Calculated properties

Task: estimate the HSE06+BSE result for rock-salt MgS (space group Fm-3m).
Answer: real part of the complex refractive index at 589 nm with excitonic effects 2.579
Measurements on it find a refractive index of 2.272 (halite type, at 589 nm).

Task: estimate the HISS result for In3HgBa (space group I-4m2, No. 119).
Answer: lowest optical-branch frequency at the BZ center (negative for an imaginary mode) 29.75 cm^-1

Q: What does HSE give for InAlNi8Sc2 (space group Immm, No. 71)?
A: The formation enthalpy is -0.34 eV atom⁻¹.

Q: What does PET-OMat-S (machine-learned potential) give for In (space group R-3m, No. 166) (remark: without LO-TO splitting)?
A: The highest Γ-point phonon frequency is 167 cm^-1.

Q: What does GGA-PBEsol give for Nb4TiTaSi4 (space group P4/m, No. 83) (+0.5% biaxial strain in the (001) plane)?
A: The electronic density of states near the Fermi level (within about 0.2 eV) is 0.562 states/eV per atom, the strain energy is 0.899 meV atom⁻¹ and the half-trace of the in-plane stress tensor (compression negative) is 1.858 GPa.

Task: estimate the LDA result for TiPt2S2Se4 (space group P3m1).
Answer: atomic volume 19.1 A^3/atom

Q: What does HSE give for Ag2MgSiSe4 (space group I-42m, No. 121)?
A: The atomic volume is 23.3 A^3/atom.

Q: What does r²SCAN give for InSc2Mg (space group Cmcm, No. 63)?
A: The lattice parameter a is 6.753 Å, the cell parameter along the b axis is 10.42 Å, the unit cell dimension c is 5.095 Å, the crystallographic density Dx is 4.242 g cm⁻³ and the mean NN distance is 3.055 Å.

Q: What does GFN1-xTB (tight binding) give for HfTi4C4 (space group I4/m, No. 87)?
A: The atomic volume is 11.4 A^3/atom.

Task: estimate the r²SCAN result for WBaF6 (space group R-3m, No. 166) (remark: doubtful: a missing or small moment may come from starting with too little spin, or none).
Answer: theoretical band gap 0.21 eV

Q: What does GGA-PBEsol give for Ti4NbCo (space group P4/mmm)?
A: The lattice parameter a is 2.935 Å, the unit cell dimension c is 10.72 Å, the crystallographic density Dx is 6.176 g cm⁻³, the mean NN distance is 2.684 Å and the average distance between Nb and its 12 nearest neighbours is 2.917 Å.

Task: estimate the GGA-PBEsol result for CaLi2I4 (space group Cmmm, No. 65).
Answer: atomic volume 31.5 A^3/atom

Task: estimate the r²SCAN result for NbScO4 (space group I41/a, No. 88).
Answer: crystallographic density Dx 5.113 g cm⁻³, mean NN distance 1.930 Å, lattice parameter a 4.996 Å, unit cell dimension c 10.50 Å and average distance between Sc and its 8 nearest neighbours 2.227 Å

Q: What does r²SCAN give for Ag2CS3 (space group P21/m, No. 11)?
A: The mean nearest-neighbour (NN) separation for sulfur is 1.710 Å.

Task: estimate the Stillinger-Weber (force field) result for Zn2Cd4Se5Te (space group P3m1, No. 156) (at 0.5 GPa) (remark: without LO-TO splitting).
Answer: highest Γ-point phonon frequency 314 cm^-1

Q: What does MS1 give for SnHfTa2Se8 (space group C2/m, No. 12) (remark: doubtful: it includes the strain energy of another functional's geometry)?
A: The formation enthalpy is -0.74 eV atom⁻¹.

Q: What does mBEEF give for CaKAs (space group P4/nmm, No. 129)?
A: The formation enthalpy is -0.97 eV atom⁻¹.

Q: What does AFQMC give for AlN (space group F-43m, No. 216)?
A: The atomic volume is 10.5 A^3/atom.
Experimentally, AlN (P63mc) has a volume of 10.43 Å³/atom (diffraction).

Q: What does PET-OMat-S (machine-learned potential) give for Al4RhCaSi2 (space group P4/mmm, No. 123)?
A: The B0 is 88 GPa.

Q: What does GGA-PBEsol give for PbSrS2 (space group P4/mmm, No. 123)?
A: The atomic volume is 26.2 A^3/atom.

Task: estimate the HSE result for Bi2Cd2Mg (space group P-3m1, No. 164) (remark: doubtful: it includes the strain energy of another functional's geometry).
Answer: formation enthalpy -0.09 eV atom⁻¹

Q: What does WC give for ZnBe3Se4 (space group P-43m, No. 215) (remark: doubtful: it includes the strain energy of another functional's geometry)?
A: The formation enthalpy is -0.76 eV atom⁻¹.

Task: estimate the HSE result for ilmenite-type CdGeO3.
Answer: atomic volume 11.3 A^3/atom
Experimentally, CdGeO3 (C2/c) has a volume of 12.98 Å³/atom (diffraction).

Q: What does SOGGA give for Zn2NaKSb2 (space group P-3m1, No. 164) (remark: without LO-TO splitting)?
A: The highest Γ-point phonon frequency is 214 cm^-1.

Q: What does r2SCAN+SOC give for Cd2Sn2As2BiSb (space group C2, No. 5)?
A: The atomic volume is 32.2 A^3/atom.

Task: estimate the TPSS result for CdSiN2 (space group I-42d, No. 122).
Answer: theoretical direct band gap 2.271 eV

Task: estimate the GGA-PBEsol result for Ca4BaO5 (space group C2/m, No. 12) (remark: doubtful).
Answer: orientationally averaged effective hole mass (harmonic average) 1.007 m_0

Task: estimate the LDA result for AuTa (space group Pmma, No. 51).
Answer: electronic density of states near the Fermi level (within about 0.2 eV) 0.744 states/eV per atom and mean Fermi speed 4.702 10⁵ m/s

Q: What does HSEsol give for Y2PdAg (space group Fm-3m)?
A: The electronic density of states near the Fermi level (within about 0.2 eV) is 0.578 states/eV per atom and the mean Fermi speed is 6.624 10⁵ m/s.

Q: What does QSGW give for double perovskite TaAlSr2O6?
A: The theoretical band gap is 6.63 eV.

Q: What does OFR2 give for TiIr2 (space group Cmmm)?
A: The electronic density of states near the Fermi level (within about 0.2 eV) is 0.608 states/eV per atom.

Task: estimate the r²SCAN result for In5P2As3 (space group Cm, No. 8).
Answer: orientationally averaged effective hole mass (harmonic average) 0.085 m_0